Calculated properties

When zinc blende indium(III) phosphide (-2.4% axial strain in the [111] direction) is calculated with Vashishta (force field), the volume is 25.0 Å³ per atom. Experiment gives unstrained InP (F-43m) a volume of 25.03 Å³/atom (diffraction).